Calculated properties

Task: estimate the PBEsol result for TiNb4Mo5 (P4/mmm).
Answer: volume 16 Å3/atom

Q: What does PBEsol give for Sr2PbSnO (P4/mmm)?
A: The volume is 26 Å3/atom.

Task: estimate the N12 result for CdHg3S2TeSe (Imm2).
Answer: volume 29 Å3/atom

Task: estimate the r2SCAN result for Ca2CdBi2 (Cmc21).
Answer: volume 31 Å3/atom

Q: What does HSE06 give for CaIrO3-type NaCoF3?
A: The volume is 12 Å3/atom.
When NaCoF3 (Pnma) is measured, the volume is 11.83 Å³/atom (293 K, diffraction).

Q: What does PBEsol give for Zr3Ni (Cmcm)?
A: The volume is 19 Å3/atom.

Task: estimate the MACE-MPA-0 (machine-learned potential) result for VIr5 (Cmmm).
Answer: volume 14 Å3/atom

Task: estimate the r2SCAN result for Ti3Pd3Ge2Si (P-62m).
Answer: volume 15 Å3/atom

Q: What does PBEsol give for TiCo3 (R-3m)?
A: The volume is 11 Å3/atom.
Measurements on TiCo3 (Pm-3m) find a volume of 11.38 Å³/atom (diffraction).

Task: estimate the PET-MAD-S 1.6 (machine-learned potential) result for Pt4PdZn5 (P4/mmm).
Answer: volume 14 Å3/atom

Task: estimate the r2SCAN result for LaVO4 (P4/nbm).
Answer: volume 13 Å3/atom
In experiments on LaVO4 (P21/c), the volume is 13.90 Å³/atom (293 K, diffraction).

Task: estimate the rev-vdW-DF2 result for In8SeS7 (R3m).
Answer: volume 27 Å3/atom